Within PBE, pyrochlore indium digermanate (uniaxial [111] strain of +2.4%) is found to have a lattice constant a of 9.891 Å, a density of 6.688 g/cm³, a mean distance to the nearest neighbour of 1.970 Å, a shortest distance from Ge to its first shell of neighbours of 1.893 Å and a longest distance from Ge to its first shell of neighbours of 1.957 Å.

LaFe8Si5 [I4/mcm] was studied in PBE, where its lattice constant a equals 7.910 Å and its lattice constant c equals 11.49 Å.

Within r²SCAN, rhombohedral Cu2 In1 Ir1 [R3m] (P = 2.5 GPa) is found to have a lattice constant a of 4.277 Å, a lattice constant c of 21.45 Å, a density of 12.73 g/cm³, a mean distance to the nearest neighbour of 2.575 Å and a mean distance from the In site to its first shell of neighbours of 2.747 Å.

Within r²SCAN, Cu2CoSiS4 [I-42m] (+1.6% biaxial strain in the (001) plane) is found to have a lattice constant a of 5.268 Å, a lattice constant c of 10.23 Å, a density of 4.002 g/cm³, a mean distance to the nearest neighbour of 2.211 Å, a shortest distance from S to its first shell of neighbours of 2.161 Å and a longest distance from S to its first shell of neighbours of 2.322 Å. Experimentally, unstrained Cu2CoSiS4 (stannite, I-42m) has a = 5.27, c = 10.327 Å (300 K). Experimentally, unstrained Cu2CoSiS4 (tetragonal, I-42m) has a density of 3.96 g/cm³ (calculated from X-ray cell).

Within PBEsol, trigonal magnesium germanium nitride [P3m1] (P = 6 GPa) is found to have a lattice constant a of 3.167 Å, a lattice constant c of 5.300 Å, a density of 4.507 g/cm³, a mean distance to the nearest neighbour of 1.857 Å, a longest distance from N to its first shell of neighbours of 2.103 Å and a change in volume of -3.867 %. Experimentally, MgGeN2 (Pna21) at ambient pressure has a density of 4.41 g/cm³ (X-ray density, X-ray powder diffraction).

Hg3Cd3STe5 [Pmmm] (at 3 GPa) was studied in r²SCAN, where its lattice constant a equals 4.125 Å, its lattice constant b equals 5.968 Å, its lattice constant c equals 12.52 Å, its density equals 8.667 g/cm³, its mean distance to the nearest neighbour equals 2.883 Å and its shortest distance from Cd to its first shell of neighbours equals 2.728 Å.

rhombohedral Cl1 I1 In1 Na1 [R3m] (P = 2 GPa) was studied in PBE, where its lattice constant a equals 4.306 Å, its lattice constant c equals 22.65 Å, its density equals 4.111 g/cm³, its mean distance to the nearest neighbour equals 3.001 Å and its mean distance from the In site to its 6 nearest neighbours equals 3.276 Å.

orthorhombic As3 Ga5 N2 [Imm2] (P = 12 GPa) was studied in r²SCAN, where its lattice constant a equals 3.535 Å, its lattice constant b equals 18.39 Å, its lattice constant c equals 4.867 Å, its density equals 6.310 g/cm³, its mean distance to the nearest neighbour equals 2.094 Å and its shortest distance from N to its first shell of neighbours equals 1.941 Å.

MgInAlO4 [R3m] (+1.5% uniaxial strain along [0001]) was studied in PBEsol, where its lattice constant a equals 3.271 Å, its lattice constant c equals 25.55 Å, its density equals 4.843 g/cm³, its mean distance to the nearest neighbour equals 1.954 Å, its shortest distance from O to its first shell of neighbours equals 1.878 Å and its longest distance from O to its first shell of neighbours equals 2.185 Å.

Within r²SCAN, rhombohedral Mo1 N2 Zr1 [R3̄m] (P = 20 GPa) is found to have a lattice constant a of 3.136 Å, a lattice constant c of 14.68 Å, a density of 8.578 g/cm³, a mean distance to the nearest neighbour of 2.183 Å, a shortest distance from N to its first shell of neighbours of 2.181 Å and a longest distance from N to its first shell of neighbours of 2.189 Å.

monoclinic K2 Mn2 O13 Ta4 [C2/m] was studied in PBE+U, where its lattice constant a equals 16.90 Å, its lattice constant b equals 3.913 Å, its lattice constant c equals 9.634 Å and its β of the conventional cell equals 101.0 °.

anti-Ruddlesden–Popper Ba₄As₂O was studied in PBEsol, where its lattice constant a equals 5.152 Å, its lattice constant c equals 17.13 Å, its density equals 5.222 g/cm³, its mean distance to the nearest neighbour equals 2.889 Å, its shortest distance from O to its first shell of neighbours equals 2.576 Å and its longest distance from O to its first shell of neighbours equals 2.576 Å. Measurements on it find a = 5.125 Å.

Within rev-vdW-DF2, monoclinic lead(II) selenite [P2₁/m] (uniaxial [100] strain of +1%) is found to have a lattice constant a of 4.568 Å, a lattice constant b of 5.543 Å, a lattice constant c of 6.599 Å, a density of 6.938 g/cm³, a mean distance to the nearest neighbour of 1.892 Å and a shortest distance from Se to its first shell of neighbours of 1.721 Å. Experiment gives PbSeO3 (P21/m) a = 4.544, b = 5.514, c = 6.634 Å (single crystal, single-crystal X-ray diffraction, on the paper's own axes). Experiment gives unstrained PbSeO3 (molybdomenite, monoclinic, P21/m) a density of 7.07 g/cm³ (directly measured density).

tetragonal scandium orthotantalate [P4̄m2] (P = 4.5 GPa) was studied in PBEsol, where its lattice constant a equals 3.463 Å, its lattice constant c equals 5.080 Å, its density equals 7.902 g/cm³ and its mean distance to the nearest neighbour equals 2.009 Å.

SnGe9 [R3m] was studied in LDA, where its lattice constant a equals 4.042 Å, its lattice constant c equals 49.55 Å, its density equals 5.488 g/cm³ and its mean distance to the nearest neighbour equals 2.450 Å.

Within PBEsol, orthorhombic C1 N2 Ta3 [Imm2] is found to have a lattice constant a of 5.820 Å, a lattice constant b of 9.008 Å, a lattice constant c of 5.258 Å, a density of 14.05 g/cm³, a mean distance to the nearest neighbour of 2.086 Å and a shortest distance from C to its first shell of neighbours of 2.067 Å.

δ-MoN [P63mc] was studied in LDA, where its lattice constant a equals 5.660 Å, its lattice constant c equals 5.597 Å, its density equals 9.406 g/cm³, its mean distance to the nearest neighbour equals 2.124 Å, its shortest distance from Mo to its first shell of neighbours equals 2.110 Å and its longest distance from Mo to its first shell of neighbours equals 2.192 Å. In the lab, it shows a = 5.737, c = 5.619 Å (diffraction). In the lab, MoN (hexagonal) shows a density of 9.2 g/cm³ (298 K).

Within r²SCAN, Ti2MoCN2 [P-3m1] is found to have a lattice constant a of 3.016 Å, a lattice constant c of 15.06 Å, a density of 6.487 g/cm³, a mean distance to the nearest neighbour of 2.124 Å, a shortest distance from N to its first shell of neighbours of 2.108 Å and a longest distance from N to its first shell of neighbours of 2.248 Å.

CdZnTe2 [P-4m2] (+2.4% biaxial strain in the (110) plane) was studied in PBEsol, where its lattice constant a equals 4.412 Å, its lattice constant c equals 6.466 Å, its density equals 5.721 g/cm³, its mean distance to the nearest neighbour equals 2.699 Å, its shortest distance from Cd to its first shell of neighbours equals 2.812 Å and its longest distance from Cd to its first shell of neighbours equals 2.812 Å.

Within PBE, monoclinic Ga3 In1 N4 [Pc] is found to have a lattice constant a of 6.323 Å, a lattice constant b of 5.734 Å, a lattice constant c of 6.298 Å, a density of 6.185 g/cm³, a mean distance to the nearest neighbour of 1.987 Å and a β of the conventional cell of 116.7 °.

Within PBE, monoclinic Al1 In1 O3 [C2/m] (P = 4 GPa) is found to have a lattice constant a of 12.86 Å, a lattice constant b of 3.177 Å, a lattice constant c of 5.933 Å, a density of 5.303 g/cm³, a mean distance to the nearest neighbour of 1.844 Å and a shortest distance from Al to its first shell of neighbours of 1.756 Å.

Within LDA, hexagonal Co6 Ta1 W1 [P6̄m2] ((0001) in-plane biaxial strain of +1.5%) is found to have a lattice constant a of 5.108 Å, a lattice constant c of 3.996 Å, a density of 13.21 g/cm³, a mean distance to the nearest neighbour of 2.450 Å, a shortest distance from W to its first shell of neighbours of 2.515 Å and a longest distance from W to its first shell of neighbours of 2.555 Å.

Within PBEsol, hexagonal niobium diboride is found to have a lattice constant a of 3.096 Å, a lattice constant c of 3.286 Å, a density of 6.972 g/cm³, a mean distance to the nearest neighbour of 2.001 Å, a shortest distance from B to its first shell of neighbours of 1.788 Å and a longest distance from B to its first shell of neighbours of 1.788 Å. As measured, NbB2 (P6/mmm) has a = 3.086, c = 3.306 Å (AlB2 type, X-ray diffraction) and a density of 6.9 g/cm³.

orthorhombic Mo3 W1 [Pmma] (uniaxial [001] strain of +2.4%) was studied in PBEsol, where its lattice constant a equals 3.124 Å, its lattice constant b equals 4.390 Å, its lattice constant c equals 9.084 Å, its density equals 12.57 g/cm³, its mean distance to the nearest neighbour equals 2.694 Å and its shortest distance from W to its first shell of neighbours equals 2.694 Å.

Within PBE, rhombohedral gadolinium orthoaluminate [R3̄c] (uniaxial [11̄00] strain of +3%) (remark: doubtful: the cells may differ in a second way, such as a distortion that only some of them made, so their differences needn't come from the stated change) is found to have a lattice constant a of 5.444 Å, a lattice constant c of 12.83 Å, a density of 7.175 g/cm³, a mean distance to the nearest neighbour of 1.987 Å, a shortest distance from O to its first shell of neighbours of 1.895 Å and a longest distance from O to its first shell of neighbours of 1.965 Å. In the lab, unstrained GdAlO3 (perovskite, Pnma) shows a density of 7.44 g/cm³.

rhombohedral lead niobate [R3] was studied in PBEsol, where its lattice constant a equals 10.47 Å, its lattice constant c equals 11.49 Å, its density equals 6.702 g/cm³ and its mean distance to the nearest neighbour equals 1.973 Å. Experimentally, PbNb2O6 (phase not stated) has a density of 6.6 g/cm³ (298 K).

rhombohedral Al1 In1 N5 Sc3 [R3m] was studied in PBEsol, where its lattice constant a equals 3.139 Å, its lattice constant c equals 38.33 Å, its density equals 5.281 g/cm³, its mean distance to the nearest neighbour equals 2.196 Å, its shortest distance from N to its first shell of neighbours equals 2.116 Å and its longest distance from N to its first shell of neighbours equals 2.313 Å.

Within PBE, NaMgSb [P4/nmm] (-1.2% biaxial strain in the (001) plane) is found to have a lattice constant a of 4.602 Å, a lattice constant c of 7.750 Å, a density of 3.421 g/cm³, a mean distance to the nearest neighbour of 3.006 Å, a shortest distance from Mg to its first shell of neighbours of 2.904 Å and a longest distance from Mg to its first shell of neighbours of 3.599 Å. Experimentally, unstrained NaMgSb (P4/nmm) has a = 4.653 Å.

In2GaPSb2 [I-4m2] (-1% uniaxial strain along [001]) was studied in r²SCAN, where its lattice constant a equals 4.395 Å, its lattice constant c equals 18.43 Å, its density equals 5.352 g/cm³, its mean distance to the nearest neighbour equals 2.630 Å, its shortest distance from Sb to its first shell of neighbours equals 2.656 Å and its longest distance from Sb to its first shell of neighbours equals 2.791 Å.

orthorhombic Al8 Mo1 Ti3 [Imm2] (uniaxial [100] strain of -1%) was studied in PBEsol, where its lattice constant a equals 3.870 Å, its lattice constant b equals 3.933 Å, its lattice constant c equals 24.15 Å, its density equals 4.114 g/cm³, its mean distance to the nearest neighbour equals 2.682 Å and its shortest distance from Al to its first shell of neighbours equals 2.639 Å.

Within r²SCAN, monoclinic C2 N2 Nb1 Ta7 [Pm] ((010) in-plane biaxial strain of -2.4%) is found to have a lattice constant a of 4.782 Å, a lattice constant b of 3.158 Å, a lattice constant c of 10.50 Å, a density of 14.78 g/cm³, a mean distance to the nearest neighbour of 2.131 Å and a shortest distance from C to its first shell of neighbours of 2.137 Å.

rhombohedral Co1 O3 Zn1 [R3̄] (uniaxial [0001] strain of -0.5%) was studied in PBEsol, where its lattice constant a equals 4.891 Å, its lattice constant c equals 13.45 Å, its density equals 6.164 g/cm³, its mean distance to the nearest neighbour equals 1.877 Å, its shortest distance from O to its first shell of neighbours equals 1.855 Å and its longest distance from O to its first shell of neighbours equals 1.965 Å.